Simulation summary

- Ti2SnN, (11-20)-cut slab, approximately 8 Å thick, indexed in the ordered unit cell, with Ge on the outermost Sn sites: vdW-DF-cx net magnetic moment μ 0.0 μB per atom
- Cu2InAlSe4(100) slab (space group I-42m), 8.5 Å thick film: DFT-HSE06 ionization potential 5.3 eV
- Ni2AuGa (space group P4/mmm), neutral gold-site vacancy, simulation box of 32 atoms: MS1 D(E) averaged from about 0.4 eV below to about 0.4 eV above E_F 0.723 states/eV per atom
- SrCaN4 (space group C2): DFT-PBEsol unit-cell parameter a 6.391 Å, cell length b 4.006 Å, c lattice constant 6.598 Å
- ScAsSe (space group Pnma), (001) surface, 18.1 Å film: DFT (LDA) ionization potential 5.0 eV
- PtSTe(001) slab (space group P2_1/m), 13.4 Å thick film: HSE12+SOC theoretical energy gap 0.0 eV
- Hf2TlC MAX phase(10-10) slab, 5.7 Å thick film: DFT-r2SCAN D(E) averaged from about 0.2 eV below to about 0.2 eV above E_F 0.711 states/eV per atom
- MnCo3Al2 (space group P4/mmm), mercury atom occupying an aluminum lattice site, on 1 of 8 sublattice sites: DFT-r2SCAN D(E) averaged from about 0.4 eV below to about 0.4 eV above E_F 0.671 states/eV per atom, spin polarization ratio near the Fermi energy 17.12 %, cell spin magnetic moment 18.85 Bohr magnetons, largest on-site spin moment 3.344 Bohr magnetons
- Zr3In (space group P6_3/mmc): r2SCAN+D3(BJ)-ATM mean atomic volume 22 A^3/atom; vs lab value: Zr3In (Pm-3m): volume = 22.18 Å³/atom (diffraction)
- HfSHBr (space group R3m), sheet, 1 layer: DFT-PBEsol directional harmonic mean hole mass ⟨1/m_h*⟩⁻¹ 0.552 mₑ
- Ta2Nb3Te4 (space group Cm): DFT-HSE06 theoretical energy gap 0.0 eV
- Sr2Ca6Ir (space group Fm-3m): DFT-PBEsol D(E) averaged from about 0.4 eV below to about 0.4 eV above E_F 0.893 states/eV per atom